[B3LYP] AgTe (Pnma) (remark: it relaxed far from the starting structure): computed smallest direct gap = 0.78 eV [experiment: band gap 0.73 eV (orthorhombic)]
[PBE+D3] NaCl-type lithium hydride: elastic modulus C33 = 106 GPa, elastic modulus C44 = 53.7 GPa, elastic modulus C66 = 53.7 GPa [experiment: C44 46.37 GPa (B1, single crystal, 298 K)]
[r²SCAN0] AlB2-type CrB2 (P6/mmm): isotropic shear modulus = 217 GPa, effective isotropic Young modulus Y = 495 GPa, Poisson's ratio of a randomly oriented polycrystal = 0.142, elastic modulus C11 = 647 GPa, elastic modulus C12 = 87.7 GPa, elastic modulus C13 = 63.5 GPa [experiment: shear modulus 175 GPa (single crystal, 300 K, rectangular parallelepiped resonance), Young's modulus 540 GPa, Poisson's ratio 0.207 (300 K, Hill average of measured elastic constants), C11 583.7 GPa (single crystal, 300 K, rectangular parallelepiped resonance), C12 117.3 GPa (single crystal, 300 K, rectangular parallelepiped resonance), C13 119.7 GPa (single crystal, 300 K, rectangular parallelepiped resonance)]
[LDA] ZnB12O14(OH)10 (P21/c) (remark: it relaxed far from the starting structure): unit-cell parameter a = 11.202 Å, cell length b = 8.455 Å, c-axis length = 8.538 Å, β = 102.00 deg
[BEEF-vdW] Heusler AlHfPd2: heat of formation = -0.77 eV atom⁻¹
[RPBE] CuF (copper(I) fluoride) (F-43m): net magnetization = 0.00 μB per atom
[rVV10] σ-AlTa2 (P4_2/mnm): heat of formation = -0.24 eV atom⁻¹ [experiment: formation enthalpy -34.2 kJ/mol, or -0.118 eV/atom (298 K, Knudsen effusion mass spectrometry)]
[LDA] Bi2ZnB2O7 (bismuth zinc oxyborate) (Pba2) (remark: of the electrons alone, at long wavelengths): refr. index = 2.17, refractive index anisotropy (Δn) = 0.0672
[HSE06] aragonite calcium carbonate: low-frequency dielectric constant = 10.4 [experiment: static permittivity 8.67 (aragonite, at 1 MHz)]
[HSEsol] AlRe2 (I4/mmm): volume per atom = 13.9 Å³/atom
[vdW-DF3-opt2] AlInP2 (I-42d): heat of formation = -0.43 eV atom⁻¹
[r2SCAN] Ba6SbB3S12 (P2_1/c): energy of cohesion = 4.77 eV atom⁻¹